* Cu4O3 (I-43d): r²SCAN volume 12.6 Å³ per atom [lab value: Cu4O3 (I41/amd): volume = 12.09 Å³/atom (diffraction)]
* PdNi6Co (Fm-3m): r²SCAN shear modulus 96 GPa, Young's modulus 247 GPa
* Ga2BaGeTe5 (P-1): r²SCAN density 4.95 g/cm³, energy above competing phases 48 meV/atom, cohesive energy 3.26 eV/atom
* Fe2Mn5S8 (Cm): r²SCAN magnetisation with spins free to turn 0.39 T, lead of the lowest order, collinear or not, over parallel spins 335 meV per magnetic atom
* Pr2B4O8ICl (P1), (001) surface, another cut: r²SCAN+rVV10 surface energy 0.33 J/m²
* MoScAgO5 (Cmce): r²SCAN+rVV10 energy of formation -2.31 eV per atom
* CrGa2O5 (Pnnm): r²SCAN+U largest atomic moment 1.54 μB, magnetisation 0.00 T, lead of parallel spins over the best other order -2 meV per magnetic atom
* TiZr2InN5 (Cmc21): r²SCAN net moment 0.00 μB per atom
* GaNi3Mn2 (P-3m1): r²SCAN shear modulus 76 GPa, Young's modulus 196 GPa
* InWCa3As5 (Pm): r²SCAN energy of formation -0.74 eV per atom
* Cd3Cu7Ni5Sc3 (Amm2): r²SCAN+rVV10 density 7.65 g/cm³, energy above competing phases 186 meV/atom, cohesive energy 3.99 eV/atom, states at Fermi level 0.58 per eV per atom
* Mn3V2Ge (P-3m1): r²SCAN largest atomic moment 3.18 μB, magnetisation 0.72 T, size of the spin polarisation at Fermi level 80 %